Simulation summary

Task: estimate the DFT-PBEsol result for triclinic MgAl2SeSTe2 (P1, #1).
Answer: low-frequency dielectric constant 9.1

Q: What does DFT (r2SCAN) give for monoclinic InGaSTe2 (Cc, #9) (-1.5% (001) biaxial strain)?
A: The low-frequency dielectric constant is 11.6.

Q: What does DFT-PBEsol give for CdZn3Te3Se (Pmm2) (remark: doubtful)?
A: The low-frequency dielectric constant is 11.9.

Q: What does DFT-PBEsol give for cubic calcium monoaluminate (CaAl2O4) (Fd-3m, #227)?
A: The low-frequency dielectric constant is 9.9.

Q: What does DFT (r2SCAN) give for monoclinic ZnCd5S4Se2 (Cm, #8)?
A: The low-frequency dielectric constant is 9.3.

Q: What does DFT-PBEsol give for calcia (CaO) (uniaxially strained by -0.8% along [110])?
A: The low-frequency dielectric constant is 15.2.
Measurements on unstrained CaO (Fm-3m) find a static permittivity of 11.8 (ceramic, at 1 MHz).

Q: What does r2SCAN+D3(BJ)-ATM give for scheelite-type lutetium vanadate (I41/a, #88)?
A: The low-frequency dielectric constant is 15.7.

Task: estimate the PBEsol+D4 result for tetragonal magnesium selenide (MgSe) (P42/mnm, #136) ((100) biaxial strain, ε_∥ = +1.6%, ε_⊥ = 0).
Answer: low-frequency dielectric constant 7.2

Q: What does DFT-PBEsol give for Ba2BiNbO6 (R-3) (remark: doubtful: two programs disagree under PBEsol)?
A: The low-frequency dielectric constant is 183.1.

Q: What does DFT-PBEsol give for K2PtSe2 (Cmc21) (on the lattice of K2PtS2)?
A: The low-frequency dielectric constant is 8.5.

Task: estimate the DFT-PBEsol result for Al3InN4 (P-43m).
Answer: low-frequency dielectric constant 9.4

Task: estimate the DFT-PBEsol result for tetragonal Ba2ScO3Cl (P4/nmm, #129).
Answer: low-frequency dielectric constant 18.0

Q: What does r2SCAN+D3(BJ)-ATM give for trigonal Cs2ScLuS4 (P-3m1, #164)?
A: The low-frequency dielectric constant is 12.5.

Q: What does DFT-PBEsol give for rhombohedral BaMg2P2O8 (R-3, #148)?
A: The low-frequency dielectric constant is 9.9.

Task: estimate the DFT-PBEsol result for rhombohedral BaGa2PbO6 (R-3, #148).
Answer: low-frequency dielectric constant 12.8

Task: estimate the DFT-PBEsol result for tetragonal BeHgS2 (I-42d, #122).
Answer: low-frequency dielectric constant 14.1

Q: What does r2SCAN+D3(BJ)-ATM give for tetragonal Fr2AgBiBr2Cl4 (I4/mmm, #139)?
A: The low-frequency dielectric constant is 10.7.

Task: estimate the DFT-PBEsol result for scheelite-type lanthanum orthoarsenate.
Answer: low-frequency dielectric constant 15.5

Task: estimate the DFT-PBEsol result for Li7TaO6 (R3).
Answer: low-frequency dielectric constant 13.0

Task: estimate the DFT (r2SCAN) result for cubic Ca3PBr3 (Pm-3m, #221) ([001] axis strained by -1.5%, remaining dimensions unchanged).
Answer: low-frequency dielectric constant 10.0

Task: estimate the DFT (r2SCAN) result for Ba4Y3LuO10 (Cm) (-2% biaxial strain in the (010) plane).
Answer: low-frequency dielectric constant 16.1

Task: estimate the DFT-PBEsol result for cubic HgInBr (F-43m, #216).
Answer: low-frequency dielectric constant 20.4

Q: What does DFT-PBEsol give for orthorhombic Al2STe2 (Imm2, #44)?
A: The low-frequency dielectric constant is 9.9.

Task: estimate the DFT (r2SCAN) result for monoclinic ordered LiAlSe0.5S1.5 (C2, #5).
Answer: low-frequency dielectric constant 6.6

Q: What does DFT (r2SCAN) give for tetragonal CsPb2F5 (I4/mmm, #139)?
A: The low-frequency dielectric constant is 19.3.

Task: estimate the DFT (r2SCAN) result for rhombohedral Ir4Sb3AsSe4 (R3, #146).
Answer: low-frequency dielectric constant 20.3

Task: estimate the DFT-PBEsol result for hexagonal yttrium mononitride (YN) (P63/mmc, #194) (+3% [1-100]/[11-20] shear strain) (remark: doubtful).
Answer: low-frequency dielectric constant 66.0

Task: estimate the DFT-PBEsol result for monoclinic Y3CuO6 (P2/m, #10) (remark: doubtful).
Answer: low-frequency dielectric constant 18.6

Q: What does DFT (r2SCAN) give for Ba2SrO3 (Cmcm)?
A: The low-frequency dielectric constant is 19.7.

Task: estimate the DFT-PBEsol result for monoclinic MgCdSnSeS2 (Cm, #8) (remark: doubtful).
Answer: low-frequency dielectric constant 50.6

Task: estimate the DFT-PBEsol result for tetragonal BeMgZn2Te4 (P-42m, #111).
Answer: low-frequency dielectric constant 10.1

Q: What does DFT (r2SCAN) give for monoclinic calcium metavanadate (CaV2O6) (C2/m, #12) (uniaxially strained by -1% along [001])?
A: The low-frequency dielectric constant is 11.4.
Experiment gives unstrained CaV2O6 (C2/m) a static permittivity of 10.2 (powder, microwave dielectric measurement).